PBEsol gives InGa5BAs7 (#160) an E_form of -0.1 eV/atom.
HSE12 predicts that a (0 1 0)-oriented surface of BaHOCl (#62) (t_film = 9.5 Å) has a calculated minimum vertical band gap of 6.113 eV.
r2SCAN+rVV10 gives F substituting for O (next to 1 Mo) in NaH3Co2Mo2O10 (C2/m) (1 in 20) a net μ_spin per cell of 11 μ_B and a highest spin moment of any atom of 2.622 μ_B.
r²SCAN gives an Y(Sc) center in ScMnGe (#139) (1 of 10 replaced) an a-axis length of 3.928 angstrom, a lattice parameter c of 14.15 angstrom, a ⟨d⟩ from the doped site to its 9 NNs of 3.026 angstrom and an atomic volume change ΔΩ/Ω0 of 1.688 %.
PBEsol gives an Al(Ge) center in ZnGeAs2 (#115) (1 of 8 replaced) a substitution energy of -0.5 eV.
r²SCAN gives Te substituting for Ti in 1T-TiSe2 (P-3m1) (1 in 9) (remark: doubtful: the average over energy may be far from the value at the Fermi level itself, and can even change the other way) a density of electronic states g(E) within roughly 0.4 eV on either side of the Fermi level of 0.245 states/eV per atom.
r²SCAN gives a (1 1 0)-oriented surface of LaYAgAl (#99) (t_film = 10.1 Å) an E_surf of 1.0 J/m^2.
SevenNet-l3i5 (machine-learned potential) gives Ti3W3Al2 (#155) a bulk elastic modulus of 169 GPa.
vdW-DF2 predicts that the (11-20) surface of Nb4GeC2Sb (P-6m2) (4.9 Å film) (remark: doubtful: it includes the strain energy of another functional's geometry) has an E_surf of 1.5 J/m^2.
rVV10 predicts that ordered GaSe0.75S0.25 (#26) (remark: without LO-TO splitting) has a highest optical phonon frequency at Γ of 305 cm-1. Experiment gives GaSe0.75S0.25 (alloy, P-6m2) a highest zone-centre phonon of 324.9 cm⁻¹ (300 K, Raman scattering).
HSE06 gives an In(Mg)⁰ center (next to 1 Ga, 7 In and 4 Mg) in Mg4In3Ga2 (#12) (36-atom simulation cell, with respect to the elemental phases) (remark: doubtful: it includes the strain energy of another functional's geometry) a formation enthalpy of 0.3 eV.
PET-OMat-S (machine-learned potential) gives Sc4Ru3Rh (#69) an average volume per atom of 17 Å3/atom.